First-principles data

Within a learned potential, on a structure that the potential relaxed and DFT didn't, Cu₃S₃V in R-3, no. 148 is found to have a volume by a learned potential, on a structure that it relaxed and DFT didn't of 15.43 Å³ per atom, a formation energy by a learned potential, on a structure that it relaxed and DFT didn't of -0.489 eV per atom and an energy above rivals by a learned potential, on a structure that it relaxed and DFT didn't of 109 meV per atom.
CaO₂P₂Si₂ in Fdd2, no. 43 was studied in a learned potential, on a structure that the potential relaxed and DFT didn't, where its volume by a learned potential, on a structure that it relaxed and DFT didn't equals 16.86 Å³ per atom, its formation energy by a learned potential, on a structure that it relaxed and DFT didn't equals -1.805 eV per atom and its energy above rivals by a learned potential, on a structure that it relaxed and DFT didn't equals 31 meV per atom.
FeH₁₂O₁₅Re₂ in P-1, no. 2 was studied in a learned potential, on a structure that the potential relaxed and DFT didn't, where its volume by a learned potential, on a structure that it relaxed and DFT didn't equals 11.31 Å³ per atom, its formation energy by a learned potential, on a structure that it relaxed and DFT didn't equals -1.259 eV per atom and its energy above rivals by a learned potential, on a structure that it relaxed and DFT didn't equals 20 meV per atom.
CFe₂Mn in Pnma, no. 62 was studied in a learned potential, on a structure that the potential relaxed and DFT didn't, where its volume by a learned potential, on a structure that it relaxed and DFT didn't equals 9.49 Å³ per atom, its formation energy by a learned potential, on a structure that it relaxed and DFT didn't equals 0.079 eV per atom and its energy above rivals by a learned potential, on a structure that it relaxed and DFT didn't equals 99 meV per atom.
BiNbO₄ in P3₁21, no. 152 was studied in a learned potential, on a structure that the potential relaxed and DFT didn't, where its volume by a learned potential, on a structure that it relaxed and DFT didn't equals 20.02 Å³ per atom, its formation energy by a learned potential, on a structure that it relaxed and DFT didn't equals -1.999 eV per atom and its energy above rivals by a learned potential, on a structure that it relaxed and DFT didn't equals 241 meV per atom. Experimentally, BiNbO4 (P-1) has a volume of 13.55 Å³/atom (diffraction).
Within a learned potential, on a structure that the potential relaxed and DFT didn't, AgAlO₆Ti₂ in C2/m, no. 12 is found to have a volume by a learned potential, on a structure that it relaxed and DFT didn't of 10.74 Å³ per atom, a formation energy by a learned potential, on a structure that it relaxed and DFT didn't of -2.841 eV per atom and an energy above rivals by a learned potential, on a structure that it relaxed and DFT didn't of 23 meV per atom.
Within a learned potential, on a structure that the potential relaxed and DFT didn't, CuGa₃O₅ in P2₁, no. 4 is found to have a volume by a learned potential, on a structure that it relaxed and DFT didn't of 10.73 Å³ per atom, a formation energy by a learned potential, on a structure that it relaxed and DFT didn't of -1.953 eV per atom and an energy above rivals by a learned potential, on a structure that it relaxed and DFT didn't of 49 meV per atom.
SnS3 in P21 was studied in a learned potential, on a structure that the potential relaxed and DFT didn't, where its volume by a learned potential, on a structure that it relaxed and DFT didn't equals 23.85 Å³ per atom, its formation energy by a learned potential, on a structure that it relaxed and DFT didn't equals -0.351 eV per atom and its energy above rivals by a learned potential, on a structure that it relaxed and DFT didn't equals 39 meV per atom.
Within a learned potential, on a structure that the potential relaxed and DFT didn't, MnORuSc₄ in F-43m, no. 216 is found to have a volume by a learned potential, on a structure that it relaxed and DFT didn't of 16.50 Å³ per atom, a formation energy by a learned potential, on a structure that it relaxed and DFT didn't of -1.073 eV per atom and an energy above rivals by a learned potential, on a structure that it relaxed and DFT didn't of 106 meV per atom.
Within a learned potential, on a structure that the potential relaxed and DFT didn't, CdNi₄Pd₁₁Se₂ in P4/mmm, no. 123 is found to have a volume by a learned potential, on a structure that it relaxed and DFT didn't of 14.67 Å³ per atom, a formation energy by a learned potential, on a structure that it relaxed and DFT didn't of -0.163 eV per atom and an energy above rivals by a learned potential, on a structure that it relaxed and DFT didn't of 40 meV per atom.
CoMnSe3 in Pmn21 was studied in a learned potential, on a structure that the potential relaxed and DFT didn't, where its volume by a learned potential, on a structure that it relaxed and DFT didn't equals 18.25 Å³ per atom, its formation energy by a learned potential, on a structure that it relaxed and DFT didn't equals -0.568 eV per atom and its energy above rivals by a learned potential, on a structure that it relaxed and DFT didn't equals 59 meV per atom.
Cd₃HgSb₈Si₄ in P-4, no. 81 was studied in a learned potential, on a structure that the potential relaxed and DFT didn't, where its volume by a learned potential, on a structure that it relaxed and DFT didn't equals 29.29 Å³ per atom, its formation energy by a learned potential, on a structure that it relaxed and DFT didn't equals 0.061 eV per atom and its energy above rivals by a learned potential, on a structure that it relaxed and DFT didn't equals 89 meV per atom.
BiSe₂ in C2/m, no. 12 was studied in a learned potential, on a structure that the potential relaxed and DFT didn't, where its volume by a learned potential, on a structure that it relaxed and DFT didn't equals 28.46 Å³ per atom, its formation energy by a learned potential, on a structure that it relaxed and DFT didn't equals -0.226 eV per atom and its energy above rivals by a learned potential, on a structure that it relaxed and DFT didn't equals 40 meV per atom.
Within a learned potential, on a structure that the potential relaxed and DFT didn't, CrCoB4 in R-3m is found to have a volume by a learned potential, on a structure that it relaxed and DFT didn't of 7.56 Å³ per atom, a formation energy by a learned potential, on a structure that it relaxed and DFT didn't of -0.173 eV per atom and an energy above rivals by a learned potential, on a structure that it relaxed and DFT didn't of 141 meV per atom.
Within a learned potential, on a structure that the potential relaxed and DFT didn't, BeH₄Li₄Rh in P4/nmm, no. 129 is found to have a volume by a learned potential, on a structure that it relaxed and DFT didn't of 8.59 Å³ per atom, a formation energy by a learned potential, on a structure that it relaxed and DFT didn't of -0.382 eV per atom and an energy above rivals by a learned potential, on a structure that it relaxed and DFT didn't of 124 meV per atom.
Within a learned potential, on a structure that the potential relaxed and DFT didn't, As₄La₃Sc in P2/m, no. 10 is found to have a volume by a learned potential, on a structure that it relaxed and DFT didn't of 28.48 Å³ per atom, a formation energy by a learned potential, on a structure that it relaxed and DFT didn't of -1.518 eV per atom and an energy above rivals by a learned potential, on a structure that it relaxed and DFT didn't of 183 meV per atom.